Simulation summary

| crystal | system | observed | functional | computed smallest direct gap [eV] |
|---|---|---|---|---|
| w-BN | -2.4% uniaxial strain along [1-100] | BN (hexagonal (h-BN), P63/mmc): smallest direct gap = 6.4 eV (film, 300 K, photocurrent spectroscopy) | HSE06@PBE | 9.882 |